DFT results

Compound	Space group	Case	lab value	Theory	Remark	Result
SnReF6	R-3	-	-	r2SCAN meta-GGA	-	maximum atomic magnetic moment μ_max 1.48 Bohr magnetons; saturation magnetisation μ_0M_s 0.00 T; energetic preference for ferromagnetism over the lowest-lying alternative ordering -1.3 meV per magnetic atom
GaAuMg	Pnma, #62	-	GaAuMg (P-62m): volume = 17.62 Å³/atom (296 K, diffraction)	r2SCAN meta-GGA	-	volume 18.0 Å³ per atom
ThCr2Si2-type Co2BaAs2	-	-	-	r2SCAN meta-GGA	-	B_0 70 GPa
scheelite-type sodium rhenate(VII)	-	gap: G0W0, wavelength: 589, thickness: 500	-	r²SCAN with independent particles and G0W0's gap, where absorption reaches 1 per μm	-	photon energy at α = 1 × 10⁴ cm⁻¹ 6.69 eV
CoTl2F4	C2/m, #12	-	-	r²SCAN+U	-	ferromagnetic stabilization energy at fixed geometry -31.7 meV per magnetic atom; change in the magnetic energy difference (antiparallel minus parallel) per 1% volume increase 0.54 meV per magnetic atom; ratio of local moment magnitudes in the ferromagnetic state to those in the antiferromagnetic state 1.01; (V_↑↑ − V_↑↓)/V_↑↓ 0.18 %
LaHgCd	P63/mmc	-	-	DFT (PBEsol)	metallic, and in good metals electrons carry most of the heat	average sound velocity v_m 1.88 km s⁻¹; longitudinal sound velocity along the fastest direction 3.66 km s⁻¹; minimum sound velocity over all directions 1.46 km s⁻¹; polycrystalline acoustic impedance 31.2 MRayl; Cahill minimum thermal conductivity κ_min at room temperature 0.41 W m⁻¹ K⁻¹
K3YF6 (potassium hexafluoroyttrate)	P2_1/c, #14	-	-	r²SCAN+rVV10	-	D_calc 2.94 g/cm³; energy relative to competing phases 34 meV/atom; cohesive energy 4.85 eV/atom
TcAgF7	P-1, #2	-	-	r²SCAN+rVV10	-	formation energy from the elements -1.98 eV/atom